## TiBr3 (R-3, No. 148), two-dimensional (2D) nanosheet, layer count 1
PBE+D3(BJ) results
cleavage energy Ecl: 0.3 J/m2

## zinc-blende InP, (1 1 0) surface, t_film = 10.4 Å
DFT-PBEsol results
ionisation energy: 5.2 eV
measured: ionisation energy 5.69 eV ((110) face, photoelectric threshold)

## normal spinel MgIn2O4
DFT-PBEsol results
average electron effective mass: 0.24 mₑ

## In3P2As (Imm2, No. 44), (0 1 0) surface, t_film = 6.4 Å
RPBE results
E_surf: 0.5 J/m2

## Si4Ge3C (P-43m, No. 215), indium replacing silicon, 1 in every 16 substituted
DFT-PBE results
substitutional energy: 0.7 eV

## Ga7Al7Sb2As12 (P1, No. 1), near pair
DFT-PBEsol results
pair interaction energy (negative = attractive): 0.106 eV

## WMo2S6 (Cm, No. 8), two-dimensional (2D) nanosheet, layer count 1
HSE06@PBE results
computed minimum direct band gap: 2.406 eV

## Bi2Sb2Te5Se (Cm), (010) surface, 8.6 Å film
DFT-PBE results
mean NN distance: 2.806 Å
separation of the film's two opposite outermost atomic planes: 9.943 Å
smallest interatomic separation: 2.696 Å